compound	symmetry	case	method	remark	calculated bandgap energy [eV]	experiment
Zn$_{2}$SeTe	#115	-	hybrid DFT (HSE06)	-	1.58	ZnSe0.5Te0.5 (alloy, F-43m): band gap 2.12 eV
cubic potassium tetrahydroborate	#216	ε_[110] = +2%, uniaxial	GW (G₀W₀@PBE)	-	9.45	-
HgMg$_{3}$S$_{2}$Se$_{2}$	#156	(11$\bar{2}$0) in-plane biaxial strain of -2%	DFT (LDA)	-	0.99	-
AgSn$_{8}$Sb	#21	-	DFT-PBE	-	0.00	-
Hf$_{4}$ZrO$_{10}$	#12	under 10 GPa pressure	WC	-	3.63	-
ScVC$_{2}$	#166	(0001) in-plane biaxial strain of -0.75%	r2SCAN+rVV10	-	0.00	-
WSbS3	P3m1	-	DFT-PBE	-	0.00	-
CdZnBr$_{4}$	-	2D form	MS2	-	4.02	-
chalcopyrite CuGaSe2	I-42d	-	DFT (LDA)	-	0.20	band gap 1.65 eV (chalcopyrite, direct)
GaAl$_{4}$Sb$_{5}$	#160	-	r2SCAN+D3(BJ)	-	1.06	Al0.8Ga0.2Sb (alloy, F-43m): band gap 1.49 eV (300 K, cast ingot, p-type 8.6e17 to 2.8e18 cm-3, optical)
ZrHfO$_{4}$	#14	ε_[001] = -1.5%, uniaxial	PBE0@PBE	-	6.46	-
Si$_{5}$C$_{7}$	#8	(010) in-plane biaxial strain of -1%	DFT-PBEsol	-	0.00	-
ZrSiO4	C2	-	hybrid DFT (HSE06)	-	6.40	ZrSiO4 (body-centred tetragonal, I41/amd): band gap 6.5 eV (approximate)
PbZnSSe	P3m1	-1.5% uniaxial strain along [0001]	r2SCAN+rVV10	-	0.46	-
SiGe	P63mc	started as P63mc	GW (G₀W₀@PBE)	-	0.69	Si0.5Ge0.5 (alloy, amorphous): optical gap 1.45 eV (film, hydrogenated a-Si,Ge:H, about 50 at.% Ge, glow discharge, Tauc plot)
hexagonal InGaO$_{3}$	#194	under 6 GPa pressure	HSE06@PBE	-	3.39	InGaO3 (β-Ga2O3 type, C2/m) at ambient pressure: band gap 3.3 eV (approximate)
Pb$_{2}$BiNbO$_{6}$	#25	-	revPBE	-	1.38	-
Al$_{4}$Sb$_{3}$Bi	#25	-	DFT (LDA)	-	1.00	-
Co$_{3}$Pt$_{2}$Cu$_{3}$	#115	ε_[001] = +1.5%, uniaxial	DFT-PBEsol	-	0.00	-
Sc$_{2}$Bi$_{2}$Se$_{3}$	#166	-	PBE+D3(BJ)	-	0.00	-
BaMgFeH$_{6}$	#216	-	PBE0	-	4.13	-
RuNi$_{2}$Ga	#225	under 12 GPa pressure	LAK	-	0.00	-
bismuth oxysulphide	#139	-	HSE06@PBE	-	1.52	-
zirconium(IV) selenide	#164	uniaxial strain ∥ [1$\bar{1}$00]: +2%, transverse dimensions constant	GFN1-xTB (tight binding)	doubtful: it relaxed to a cell whose proportions differ from the given one's by over 8%	0.00	unstrained ZrSe2 (1T, P-3m1): band gap 1.2 eV
La$_{2}$Y$_{2}$Al$_{2}$O$_{9}$	#156	-	DFT-PBE	-	1.80	-
Hf$_{2}$SnSiO$_{8}$	#119	(001) in-plane biaxial strain of +3%	DFT-PBE	-	3.20	-
BaCaTi$_{2}$O$_{6}$	#6	under 12 GPa pressure	DFT (r2SCAN)	-	2.40	-
Hf$_{4}$ZnSn	#12	(001) in-plane biaxial strain of +1.5%	DFT-PBEsol	-	0.00	-
cuprous chloride	#138	-	optB86b-vdW	-	2.19	CuCl (F-43m): band gap 3.4 eV (direct)
low quartz (silicon dioxide)	-	-	HSE06@PBE	-	7.67	band gap 9.0 eV (quartz, approximate)
SiGeO$_{4}$	#65	-	DFT (LDA)	-	3.04	-
CrRuO₃	R3c	-	hybrid DFT (HSE06)	not the ground state	2.00	-